According to PET-MAD-S 1.6 (machine-learned potential), HfTiPd2Ni2Al2 (Pmn21) (+2% biaxial strain in the (001) plane) has an elastic strain energy of 2.854 meV/atom and an average in-plane stress (tensile positive) of 1.518 GPa.
At the PBEsol level, Y3ScO6 (R3) (-1.6% uniaxial strain along [0001]) shows a volume of 13.4 Å³ per atom.
According to r2SCAN, scandium sesquitelluride (Sc₂Te₃) (Fddd) (remark: doubtful: it includes the strain energy of another functional's geometry) has an E_f of -1.44 eV per atom.
According to HSE06, FeCdGe₂As₄ (I4̄) has a net magnetization of 0.50 μB/atom.
According to HSEsol, europium diselenide (EuSe₂) (P4/nmm) (in the LaSe₂ lattice) has a max. atomic spin moment ms of 6.499 μB.
According to PBEsol+SOC, Sc3CoCu2 (P4/mmm) has a net magnetization of 0.03 μB/atom.
According to r2SCAN, CuInSTe (R3m) has a density of states within about 0.2 eV of the Fermi energy of 0.234 states/eV per atom, an isotropic shear modulus μ (Hill approximation) of 17.51 GPa, a Young's modulus (Voigt–Reuss–Hill average) of 47.71 GPa, a c11 of 83.84 GPa, a c12 of 52.31 GPa and a c13 of 37.50 GPa.
At the r2SCAN level, ScWMo₄ (C2/m) (uniaxial [001] strain of +1%) shows a maximum first-shell W–neighbour separation r_max of 2.784 Å and an average transverse strain of -0.244 %.
According to r2SCAN+D3(BJ), C₈H₄P₂ (P2₁/c) (remark: doubtful: it relaxed to a cell whose proportions differ from the given one's by over 8%) has a hole effective mass (harmonic mean over directions) of 1.576 mₑ.
At the r2SCAN+D3(BJ) level, Mo3PtS7Te (Pm) shows a ⟨d⟩ from the Pt site to its 6 NNs of 2.416 Å.
According to PBEsol, LiIn7 (Fm-3m) has an E_f of -0.07 eV per atom.
According to PBEsol, CdSiBr6 (R-3) has a Debye temperature derived from elastic moduli of 190.3 K.
According to PBEsol+D3(BJ), cubic perovskite potassium cadmium trifluoride (in the RbCdF₃ lattice) has a 50th-percentile optical transition energy of 12.47 eV.
According to PBEsol, CoIn₂TiO₆ (R3) ((0001) plane strained biaxially by +1.5%) has an a of 5.365 Å, a lattice parameter c of 13.79 Å, a density of 6.266 g/cc, a mean NN distance of 1.997 Å, a shortest bond length from Ti to its first coordination sphere of 1.910 Å and a maximum first-shell Ti–neighbour separation r_max of 2.092 Å.
According to r2SCAN, MgLa₃Ru (Pm3̄m) has a volume of 33.9 Å³ per atom.
In the lab, In0.5Ga0.5P (alloy, F-43m) shows an electron mass of 0.092 m_e (film, optically detected cyclotron resonance). At the HSE06 level, ordered In₀.₅Ga₀.₅P (P3m1) ((0001) plane strained biaxially by +3%) shows an average electron effective mass of 0.18 mₑ.
At the r2SCAN level, ordered LaNiSn₀.₅Si₀.₅C (P4mm) shows an E_f of -0.35 eV per atom.
According to PBEsol, Sc₆Zn₄CdSi (Cmmm) has a bulk modulus K of 85 GPa.
According to PBEsol, Sr₂Rh₄NiP₃ (P4̄m2) ((100) plane strained biaxially by +2%) (remark: doubtful) has an elastic strain energy of 7.166 meV/atom.
At the PBEsol level, TiAgAl₃ (P3m1) shows a reflectance (589 nm) of 42.51 %, a n(589 nm) of 2.989, an extinction coefficient κ (λ = 589 nm) of 2.210, a n(193 nm) of 0.727 and an extinction coefficient κ (λ = 193 nm) of 2.228.
At the PBEsol level, CoAg₂Ni₆Cu₆ (Fmm2) shows a density of states within about 0.4 eV of the Fermi energy of 0.995 states/eV per atom, a spin polarization ratio near the Fermi energy of -51.87 % and a max. atomic spin moment ms of 1.677 μB.
According to PBEsol, Ta₄FeCu₃ (P4/mmm) (in the Zr₄FeCu₃ lattice) has a theoretical electronic band gap of 0.00 eV.
According to PBEsol+D3, C₈H₈I₄ (P2₁/c) (in the C₈H₈Br₄ lattice) has an average electron effective mass of 1.77 mₑ.
According to PBEsol+SOC, Mg₂Fe₃Al (R3̄m) has a density of states within about 0.2 eV of the Fermi energy of 0.977 states/eV per atom, a max. atomic spin moment ms of 1.980 μB and a maximum absolute site-resolved orbital moment m_orb of 0.048 μB.
According to LDA, ScInAlN₃ (P3m1) has a theoretical smallest direct gap of 1.126 eV.
According to HSE06, TiNbCo₂Si₄ (P4̄m2) (remark: doubtful: the average over energy may be far from the value at the Fermi level itself, and can even change the other way) has a density of states within about 0.2 eV of the Fermi energy of 0.449 states/eV per atom.
At the HSE06 level, MgNbFeAl (F4̄3m) shows a volume of 14.1 Å³ per atom.
At the mTASK level, Pb2STe (I-42d) shows a theoretical smallest direct gap of 1.961 eV.
At the r2SCAN+D3(BJ) level, ZrTaSTe₃ (P3m1) ((0001) plane strained biaxially by -3%) shows a density of states within about 0.2 eV of the Fermi energy of 0.587 states/eV per atom and an average in-plane stress (tensile positive) of -3.298 GPa.
According to TASK, SnSb₃ (R3̄m) (under uniaxial strain of +2% in the [112̄0] direction, other dimensions fixed) has a density of states within about 0.2 eV of the Fermi energy of 0.261 states/eV per atom.
At the r2SCAN level, barium metaniobate (BaNb₂O₆) (Pmma) ((010) plane strained biaxially by -1.6%) (remark: doubtful: the result may have an error that comes from the set-up or the analysis) shows an average electron effective mass of 0.64 mₑ.
At the r2SCAN+D3(BJ) level, Mo₃ReS₆Te₂ (Cm) (at p = 4 GPa) shows a volume of 18.5 Å³ per atom.